| formula | space group | system | expt. | method | remark | result |
|---|---|---|---|---|---|---|
| NbTiC2 | R-3m | - | - | LDA | - | electronic density of states near the Fermi level (within about 0.2 eV) 0.308 states/eV per atom; mean magnitude of the group velocity on the Fermi surface 6.200 10⁵ m/s |
| EuSrVO4 | I4mm | +2% [100] uniaxial strain, lateral dimensions fixed | - | PBEsol | doubtful | electronic density of states near the Fermi level (within about 0.2 eV) 0.806 states/eV per atom; spin polarisation of the electronic states near the Fermi level 92.20 % |
| FeCoB2 | Pmn21 | - | - | LAK | - | electronic density of states near the Fermi level (within about 0.2 eV) 0.600 states/eV per atom; spin polarisation of the electronic states near the Fermi level -39.23 %; largest atomic spin magnetic moment 2.225 Bohr magnetons |
| CoNiSi | F-43m | - | - | r2SCAN | - | electronic density of states near the Fermi level (within about 0.2 eV) 1.156 states/eV per atom; mean magnitude of the group velocity on the Fermi surface 2.660 10⁵ m/s; spin polarisation of the electronic states near the Fermi level -63.22 %; largest atomic spin magnetic moment 1.661 Bohr magnetons |
| In3Sn | Cm | - | - | PBEsol | - | electronic density of states near the Fermi level (within about 0.2 eV) 0.351 states/eV per atom; G_Hill 12.20 GPa; polycrystalline Young's modulus (Hill) 33.15 GPa |
| IrCoGeSi | P21 | -1% uniaxial strain along [001] | - | PBEsol | doubtful: the average over energy may be far from the value at the Fermi level itself, and can even change the other way | electronic density of states near the Fermi level (within about 0.2 eV) 0.307 states/eV per atom |
| vanadium | Im-3m | - | - | LDA | - | electronic density of states near the Fermi level (within about 0.2 eV) 1.667 states/eV per atom; mean magnitude of the group velocity on the Fermi surface 4.227 10⁵ m/s |
| HfZrTiN3 | P3m1 | - | - | LAK | - | electronic density of states near the Fermi level (within about 0.2 eV) 0.343 states/eV per atom |
| BaYAs | I4/mmm | (110) biaxial strain, ε∥ = +2%, ε⊥ = 0 | - | PBE | - | electronic density of states near the Fermi level (within about 0.2 eV) 1.062 states/eV per atom; total energy per atom referenced to zero strain 8.728 meV/atom; average in-plane normal stress (+ tensile, − compressive) 2.305 GPa |
| BaAl4 | I4/mmm | -1.5% biaxial strain in the (100) plane | - | PBE | - | electronic density of states near the Fermi level (within about 0.2 eV) 0.269 states/eV per atom; total energy per atom referenced to zero strain 3.711 meV/atom; average in-plane normal stress (+ tensile, − compressive) -1.710 GPa |
| NiAg | Pm-3m | - | - | TPSS | doubtful | electronic density of states near the Fermi level (within about 0.2 eV) 1.144 states/eV per atom; spin polarisation of the electronic states near the Fermi level -67.24 % |
| Si4CSn3 | Pm | ε_[010] = +1%, uniaxial | - | PBEsol | - | electronic density of states near the Fermi level (within about 0.2 eV) 0.211 states/eV per atom; total energy per atom referenced to zero strain 0.771 meV/atom; uniaxial normal stress (compression negative) 0.976 GPa |
| vanadium(V) oxide | I4/mmm | - | - | PBEsol | - | electronic density of states near the Fermi level (within about 0.2 eV) 0.313 states/eV per atom |
| hcp Co | P63/mmc | - | ordered moment 1.71 μB (powder, for Co) | LDA (VWN) | - | electronic density of states near the Fermi level (within about 0.2 eV) 0.884 states/eV per atom; spin polarisation of the electronic states near the Fermi level -55.73 %; largest atomic spin magnetic moment 1.579 Bohr magnetons |
| KLaCo2O6 | P4/mmm | - | - | vdW-DF | - | electronic density of states near the Fermi level (within about 0.2 eV) 0.686 states/eV per atom; spin polarisation of the electronic states near the Fermi level -72.95 %; largest atomic spin magnetic moment 1.684 Bohr magnetons |
| NiAs-type chromium antimonide | P63/mmc | at a pressure of 10 GPa | CrSb (hexagonal, P63/mmc) at ambient pressure: ordered moment 2.7 μB (for Cr, neutron diffraction) | LDA | - | electronic density of states near the Fermi level (within about 0.2 eV) 0.743 states/eV per atom; spin polarisation of the electronic states near the Fermi level 23.56 %; largest atomic spin magnetic moment 2.053 Bohr magnetons |
| W2ZnAl | P4/mmm | - | - | PW91 | - | electronic density of states near the Fermi level (within about 0.2 eV) 0.651 states/eV per atom; mean magnitude of the group velocity on the Fermi surface 5.443 10⁵ m/s |
| CdSiN2 | P-6m2 | - | - | r2SCAN+D3(BJ) | - | electronic density of states near the Fermi level (within about 0.2 eV) 0.451 states/eV per atom; mean magnitude of the group velocity on the Fermi surface 3.955 10⁵ m/s |
| MoReS2Se2 | P-6m2 | (0001) biaxial strain, ε∥ = +3.6%, ε⊥ = 0 | - | optB88-vdW | - | electronic density of states near the Fermi level (within about 0.2 eV) 0.639 states/eV per atom |
| FeAs | P63/mmc | started as P63/mmc | FeAs (orthorhombic MnP-type, Pnma): ordered moment 0.5 μB (powder, for Fe, 12 K, neutron diffraction) | PBE | - | electronic density of states near the Fermi level (within about 0.2 eV) 0.853 states/eV per atom; mean magnitude of the group velocity on the Fermi surface 3.473 10⁵ m/s; spin polarisation of the electronic states near the Fermi level -31.84 %; largest atomic spin magnetic moment 0.944 Bohr magnetons |
| PtNiSi2 | Pmn21 | ε_[100] = +2.4%, uniaxial | - | r2SCAN | - | electronic density of states near the Fermi level (within about 0.2 eV) 0.239 states/eV per atom |
| Co2IrPd2Si5 | P4mm | - | - | AM05 | - | electronic density of states near the Fermi level (within about 0.2 eV) 0.586 states/eV per atom |
| MgZrInC | P-6m2 | - | - | rev-vdW-DF2 | - | electronic density of states near the Fermi level (within about 0.2 eV) 0.322 states/eV per atom |
| Pt3TeSSe4 | Cm | - | - | rev-vdW-DF2 | - | electronic density of states near the Fermi level (within about 0.2 eV) 0.222 states/eV per atom |